compound & space group & case & theory & result & experimental value \\
\hline
TaNbCN & P-6, No. 174 & - & PW91 & volume 12.1 Å³/atom & - \\
InAlN$_2$ & P3m1, No. 156 & - & GGA-PBEsol & volume 12.9 Å³/atom & - \\
Rb2Ge2Br3I3 & Cm & - & HSE06@PBE & calculated band gap 0.79 eV & - \\
Ga3Al3N5P & P3m1 & +1% uniaxial strain along [1-100] & PET-MAD-S 1.6 (machine-learned potential) & volume 12.2 Å³/atom & - \\
In$_3$AlN$_4$ & P3m1, No. 156 & - & B3LYP & calculated smallest direct gap 1.770 eV & - \\
zinc blende SiC & - & - & LDA & Poisson's ratio (Hill average) 0.171; Vickers hardness (empirical estimate) 29.00 GPa; longitudinal speed of sound in a polycrystal 12.18 km/s; transverse speed of sound in a polycrystal 7.678 km/s; elastic Debye temperature 1159 K & Poisson's ratio 0.192 (β, ZnS type), Vickers hardness 2540 kgf/mm² (β, polycrystal, CVD, 1 kg load), longitudinal speed of sound 11.2 km/s (cubic), Debye temperature 1200 K (3C); SiC (phase not stated): transverse speed of sound 7485 m/s (ceramic) \\
cubic ScN & - & - & RPBE & volume 11.7 Å³/atom & volume 10.94 Å³/atom (diffraction) \\
Pb$_2$ZrTiO$_6$ & I4/m, No. 87 & - & r²SCAN & formation energy -2.65 eV/atom & - \\